Computed values

wurtzite Si0.5Ge0.5, +2.4% uniaxial strain along [11-20]
functional: PET-OMAD-S (machine-learned potential)
volume per atom: 21.5 Å^3/atom

LaPd2Ge2 (I4/mmm), +1% uniaxial strain along [100]
functional: DFT (PBEsol)
volume per atom: 19.1 Å^3/atom

InBP2 (P-4m2)
functional: DFT (PBEsol)
bulk elastic modulus: 101 GPa

Ga4TeSe2S (P3m1)
functional: SevenNet-l3i5+D3(BJ) (machine-learned potential)
enthalpy of formation: -0.50 eV atom⁻¹

CuAu-ordered GaAs0.5Sb0.5 (P-4m2)
functional: DFT (r2SCAN)
enthalpy of formation: -0.31 eV atom⁻¹

In2GaAlS6 (R3)
functional: DFT (PBEsol)
remark: doubtful: the result may have an error that comes from the set-up or the analysis
d_avg (S site to first-shell neighbours): 2.480 Å

KAg2Cl3 (Immm)
functional: DFT-LDA
remark: doubtful
m_h* (harmonic average over directions): 0.795 m₀

HfSnS2Se2, sheet, +2% uniaxial strain in its plane, at right angles to a shortest lattice vector, other dimensions held
functional: DFT (PBEsol)
remark: doubtful
work function φ: 5.94 eV

Hf2TiO6 (Immm)
functional: DFT (PBE)
remark: doubtful
electron effective mass: 2.62 m₀

Hf2ZrS6 (P-3m1), +0.75% uniaxial strain along [1-100]
functional: PBE+D3(BJ)
mean transverse strain ε_trans: -0.127 %

K2NaScF6 (P4/mmm), +1.6% biaxial strain in the (110) plane
functional: PET-OMat-S (machine-learned potential)
strain energy per atom: 2.304 meV/atom
mean biaxial stress (tension positive): 1.373 GPa

Cs2AgYF6 (P4/mmm), P4/mmm order with 33% unlike pairs
functional: DFT-LDA
volume per atom: 18.7 Å^3/atom

Ge2SSe (Pmn21)
functional: revTPSS
electron effective mass: 0.59 m₀

ScRh6AsP3 (P-6)
functional: DFT (PBE)
cell parameter a: 7.096 Å
length of lattice vector c: 3.711 Å
volumetric mass density: 8.517 g/cc
nearest-neighbor distance averaged over all atoms: 2.349 Å

AgCoO2 (P63mc)
functional: BLYP
enthalpy of formation: -0.84 eV atom⁻¹

InN (P63/mmc)
functional: PET-OMAD-S (machine-learned potential)
volume per atom: 13.0 Å^3/atom
measured: InN (P63mc): volume = 15.39 Å³/atom (diffraction)

Na2SnMoO6 (R-3)
functional: GW (G0W0 from PBE)
theoretical lowest direct bandgap: 3.841 eV

NbMoGe2Si2 (Pm), +0.75% biaxial strain in the (001) plane
functional: DFT (r2SCAN)
cell parameter a: 6.347 Å
b: 3.416 Å
length of lattice vector c: 8.689 Å
volumetric mass density: 6.880 g/cc
nearest-neighbor distance averaged over all atoms: 2.567 Å
smallest first-neighbour distance of molybdenum: 2.549 Å

FePtNi2 (Pmm2)
functional: DFT (PBE)
density of states N(E) averaged over approximately E_F ± 0.2 eV: 0.842 states/eV per atom
spin polarization ratio near the Fermi energy: -58.21 %
largest local spin magnetic moment μ_spin: 3.056 Bohr magnetons

CrN (P-6m2), on the lattice of WN
functional: DFT (PBEsol)
density of states N(E) averaged over approximately E_F ± 0.2 eV: 0.917 states/eV per atom
⟨v_F⟩: 2.705 10⁵ m/s
spin polarization ratio near the Fermi energy: -1.89 %
largest local spin magnetic moment μ_spin: 0.345 Bohr magnetons
measured: unstrained CrN (phase not stated): ordered moment = 2.36 μB (for Cr, 4.2 K, low-temperature distorted phase, neutron diffraction)

ZrPtS4 (P2/m)
functional: PBE+D3(BJ)
cell parameter a: 5.608 Å
b: 3.609 Å
length of lattice vector c: 5.829 Å
volumetric mass density: 5.842 g/cc
nearest-neighbor distance averaged over all atoms: 2.451 Å
angle between the a and c axes of the conventional cell: 92.93 degrees

TaWMo (P3m1)
functional: DFT (PBE)
density of states N(E) averaged over approximately E_F ± 0.2 eV: 0.781 states/eV per atom
⟨v_F⟩: 5.506 10⁵ m/s

ZrVN2 (P4/mmm)
functional: HSEsol
theoretical band gap: 0.00 eV

Mo3SnTe8, 2D slab, +2.4% biaxial strain in its plane
functional: DFT (PBE)
remark: doubtful
work function φ: 4.57 eV